Simulation summary

formula  symmetry  case  lab value  method  remark  result
orthorhombic LiInTe  Pnma, no. 62  -  -  PET-OMat-S (machine-learned potential)  -  lowest zone-center optical phonon frequency (negative if imaginary) 30.55 cm⁻¹
Cd2ZnSeTe2  P3m1  -1.6% biaxial strain in the (10-10) plane  -  DFT-PBE  doubtful: it includes the strain energy of another functional's geometry  strain-induced change in total energy 10.19 meV per atom
TiVCu2  Pmm2  -  -  DFT-PBE  -  formation energy 0.14 eV/atom
tetragonal Al$_{2}$PAs  P-4m2, no. 115  shear strain of +1.5% between the [001] and [110] directions  -  PBE+D3  -  strain-induced change in total energy 0.860 meV per atom; τ 0.841 GPa
tetragonal BiCuCs$_{2}$Br$_{6}$  P4/mmm, no. 123  in the unit cell of Cs$_{2}$CuBiI$_{6}$  -  DFT-PBEsol  -  computed band gap 0.00 eV
GaAlNAs  Pmm2  -  -  DFT-PBE  -  formation energy -0.33 eV/atom
trigonal GeSi$_{9}$C$_{2}$  P3m1, no. 156  +2.25% isotropic strain within the (0001) plane  -  DFT-r2SCAN  -  near-Fermi-level density of states (DOS, window half-width ≈ 0.4 eV) 0.062 states/eV per atom
Ga3PAs2  I-4m2  -  -  DFT-PBE  -  lattice parameter along the a axis 4.009 angstrom; cell length c 16.99 angstrom; calculated density 4.743 g/cm3; average nearest-neighbor distance ⟨d$_{NN}$⟩ 2.444 angstrom
monoclinic Si$_{4}$GeC$_{3}$  Cm, no. 8  uniaxial strain ε = +0.75% along [010]  -  DFT-PBE  doubtful  strain-induced change in total energy 0.503 meV per atom
cubic SnCa$_{6}$O$_{8}$  Fm-3m, no. 225  -  -  DFT-PBEsol  -  computed band gap 3.25 eV
monoclinic Sr$_{2}$SbVO$_{6}$  Pm, no. 6  uniaxial strain ε = -2% along [100]  -  DFT-PBE  -  atomic volume 16.2 A^3/atom
Ba2LaNbO6  C2/m  +0.75% biaxial strain in the (010) plane  unstrained Ba2LaNbO6 (C2/m): volume 15.61 Å³/atom (300 K, diffraction)  DFT-PBEsol  -  atomic volume 15.9 A^3/atom
cubic Al$_{3}$TiCo$_{4}$  Im-3m, no. 229  -  -  DFT-r2SCAN  -  near-Fermi-level density of states (DOS, window half-width ≈ 0.2 eV) 0.335 states/eV per atom; spin polarization around the Fermi energy 93.68 %; maximum site-projected spin moment 0.534 μB
hexagonal CuBi  P6$_{3}$/mmc, no. 194  -  -  DFT-PBE  -  calculated density 10.30 g/cm3; average nearest-neighbor distance ⟨d$_{NN}$⟩ 2.729 angstrom; lattice parameter along the a axis 4.422 angstrom; cell length c 5.189 angstrom; mean distance between the bismuth site and the 6 closest atoms 2.864 angstrom
L10 NiFe  P4/mmm, no. 123  under biaxial strain of +2% in the (001) plane, other dimensions fixed  -  DFT-PBEsol  -  lowest zone-center optical phonon frequency (negative if imaginary) 201.8 cm⁻¹
BaSnO2  P4mm  -0.75% biaxial strain in the (001) plane  -  DFT-r2SCAN  -  atomic volume 18.7 A^3/atom
tetragonal CdZnLi$_{2}$P$_{2}$  P-4m2, no. 115  uniaxial strain ε = -1% along [100]  -  HSE06@PBE  -  computed band gap 1.73 eV
tetragonal Hf$_{2}$Si$_{2}$PI  P4mm, no. 99  -  -  DFT-PBE  -  G$_{VRH}$ 44.79 GPa; Hill Young's modulus E$_{H}$ 105.2 GPa; second-order elastic constant C$_{11}$ 198.6 GPa; second-order elastic constant C$_{12}$ 45.85 GPa; second-order elastic constant C$_{13}$ 27.92 GPa; second-order elastic constant C$_{33}$ 37.85 GPa
orthorhombic ZnMgO$_{2}$  Pmc2$_{1}$, no. 26  uniaxial strain ε = +2% along [100]  -  DFT-PBEsol  -  strain-induced change in total energy 1.720 meV per atom; uniaxial tensile stress (negative in compression) 2.345 GPa
tetragonal Ni$_{2}$Zr$_{5}$Tm$_{4}$P$_{4}$  P4/mbm, no. 127  -  -  DFT-PBE  -  lattice parameter along the a axis 12.36 angstrom; cell length c 3.766 angstrom
rock-salt silver chloride  -  NaCl-type starting structure  volume 21.33 Å³/atom (diffraction)  DFT-PBE  -  atomic volume 22.0 A^3/atom
tetragonal FeNaKF$_{4}$  I4mm, no. 107  -  -  DFT (LDA)  -  computed band gap 0.00 eV
Cs2PbSnI6  P4/mmm  -  -  DFT-PBE  -  atomic volume 51.4 A^3/atom
monoclinic Zn$_{2}$CdMg$_{3}$O$_{6}$  Cm, no. 8  -  -  HSE06@PBE  -  computed band gap 3.15 eV
trigonal Hf$_{2}$SSe$_{3}$  P3m1, no. 156  -1% isotropic strain within the (0001) plane  unstrained Hf2SSe3 (alloy, P-3m1): band gap 1.35 eV (300 K, optical absorption edge)  rev-vdW-DF2  -  computed min. direct gap 1.212 eV
hexagonal MoW$_{2}$TaS$_{8}$  P-6m2, no. 187  +0.5% isotropic strain within the (0001) plane  -  GFN1-xTB (tight binding)  -  near-Fermi-level density of states (DOS, window half-width ≈ 0.4 eV) 0.242 states/eV per atom; strain-induced change in total energy 0.593 meV per atom; mean in-plane normal stress in the tension-positive convention 1.053 GPa
TaSnS2Se2  -  sheet  -  DFT (LDA)  -  average nearest-neighbor distance ⟨d$_{NN}$⟩ 2.504 angstrom; separation of the outermost nuclei along the surface normal 3.116 angstrom; lattice parameter along the a axis 3.526 angstrom; length of lattice vector b 6.526 angstrom; mean distance between the tantalum site and the 6 closest atoms 2.509 angstrom
monoclinic hafnia  P2$_{1}$/c, no. 14  -0.75% isotropic strain within the (001) plane  -  vdW-DF-cx  doubtful  hole effective mass (harmonic mean over directions) 2.646 m_0
Ba2TiZrO6  P4/mmm  +2% uniaxial strain along [100]  -  DFT-r2SCAN  -  cell length c 4.105 angstrom; calculated density 6.076 g/cm3; average nearest-neighbor distance ⟨d$_{NN}$⟩ 2.188 angstrom; shortest center-to-vertex distance in the Ti coordination polyhedron 1.994 angstrom; largest Ti–ligand distance in the first coordination shell 2.053 angstrom; mean ε$_{trans}$ -0.457 %
orthorhombic Al$_{5}$InP$_{6}$  Pmm2, no. 25  -  -  DFT-PBEsol  -  calculated density 2.845 g/cm3; average nearest-neighbor distance ⟨d$_{NN}$⟩ 2.378 angstrom; lattice parameter along the a axis 3.914 angstrom; length of lattice vector b 11.75 angstrom; cell length c 5.526 angstrom; mean distance between the phosphorus site and the 4 closest atoms 2.398 angstrom
gamma-CuI  F-43m  -  static permittivity 6.5  DFT-PBEsol  doubtful  ε$_{s}$ 7.7
orthorhombic HgZn$_{2}$Te$_{3}$  Imm2, no. 44  -  -  Stillinger-Weber (force field)  -  B$_{0}$ 48 GPa